r²SCAN+rVV10 gives the La₂Te₂S (023) surface in Cmc2₁, #36 a surface energy γ of 0.67 J/m².
r²SCAN predicts that Ni₃RhGe₈ in Pm3̄m, #221 has a formation enthalpy of -0.16 eV/atom.
r²SCAN predicts that TbY2Pd in Pnma (remark: 4f moments left out) has a maximum local magnetic moment of 0.08 Bohr magnetons, a magnetisation μ_0M of 0.07 T and an absolute DOS spin polarization at E_F of 4 %.
r²SCAN predicts that InSbS₂ in P2₁/m, #11 has a high-frequency dielectric constant ε_∞ (r2SCAN) of 8.92.
G0W0@r²SCAN (with r²SCAN's spin-orbit coupling added) predicts that In₅As₃Se₃ in Cm, #8 has a calculated lowest direct energy gap at the G0W0 level including spin–orbit interaction of 1.19 eV and a calculated energy of the minimum direct gap above E_g in G₀W₀ with SO coupling of 0.00 eV.
r²SCAN predicts that NiPdAs in P6̄2m, #189 has a shear modulus of elasticity of 27 GPa and a modulus of elasticity in tension of 78 GPa.
r²SCAN gives Sr₇Mn₆O₁₉ in C2/m, #12 a volume of 12.2 Å3/atom.
HSEsol predicts that ZnTe in F-43m has a volume of 28.0 Å3/atom. In the lab, it shows a volume of 28.22 Å³/atom (diffraction).
r²SCAN+rVV10 predicts that CuSn₂Sb₃ in Cc, #9 has a shear modulus of elasticity of 24 GPa and a modulus of elasticity in tension of 62 GPa.
the study of a defect (r²SCAN, against HSE06's band edges) gives interstitial N in β-CdP2 in P43212 an energy of formation of the defect with the Fermi energy at the gap centre, in the growth limit that favours it of 2.81 eV and a midgap interstitial formation energy E_form relative to the elemental phase of 1.78 eV.
r²SCAN gives the Hf₂MoIn (210) surface in Fm3̄m, #225 a surface energy γ of 2.02 J/m².
r²SCANh gives Sr₁₅MgGe₁₆O₄₈ in Cm, #8 a net spin moment of 0.00 μB/atom.
r²SCAN predicts that the Ba₈La₁₅SbO₃₂ (101̄1) surface in R3̄m, #166 has a surface energy γ of 0.68 J/m².
r²SCAN+U gives SnW₇Si₁₆O₄₈ in C2, #5 a formation enthalpy of -2.66 eV/atom.
r²SCAN gives the Cu₃AsSeS₃ (201̄) surface in Cm, #8 a surface energy γ of 0.33 J/m².
r²SCAN predicts that the (221) surface of Pt2CuAl in P4/mmm has a surface energy γ of 1.94 J/m².
the study of a defect (r²SCAN+rVV10, along one configuration coordinate) gives the Sb_Se defect in Cd₄Se₃S in Pmn2₁, #31 a defect luminescence FWHM at room temperature of 0.32 eV and a HR factor of the defect of 18.2.
r²SCAN predicts that Ti₅N₄ in P3̄m1, #164 has a bulk modulus of 252 GPa.
r²SCAN predicts that the CsNiAs (001) surface in P4/nmm, #129 has a r²SCAN adsorption energy of CO of -0.48 eV, a carbon adsorption energy calculated with the r²SCAN functional of 4.45 eV and a r²SCAN adsorption energy difference ΔE_C − ΔE_CO of 4.93 eV.
an optimally tuned hybrid (PBE-based) gives Y4Ti3GeO14 in R-3m an optimally tuned α_SR of 24.6 % and a ⟨r²⟩ − ⟨r⟩² of the Wannier function used for tuning of 1.10 Å².
HSE06 gives dolomite-type barium titanium borate a calculated lowest direct bandgap of 4.23 eV.
r²SCAN+U gives SmCrTeO₆ in P3̄1c, #163 a volume of 12.7 Å3/atom.
HSE06 gives orthorhombic silver indium disulfide a calculated lowest direct bandgap of 1.66 eV, a bandgap calculated with spin–orbit coupling (SOC) of 1.65 eV, a ρ of 4.79 g/cm3 and an energy above the lowest-energy combination of other phases of -63 meV atom⁻¹. As measured, it has a band gap of 1.98 eV (300 K, polarized electroreflectance). As measured, AgInS2 (chalcopyrite, I-42d) has a density of 5 g/cm³ (X-ray).
RPBE predicts that the W₂As₃ (100) surface in C2/m, #12 has a RPBE-calculated hydrogen adsorption energy ΔE_H* of 0.21 eV.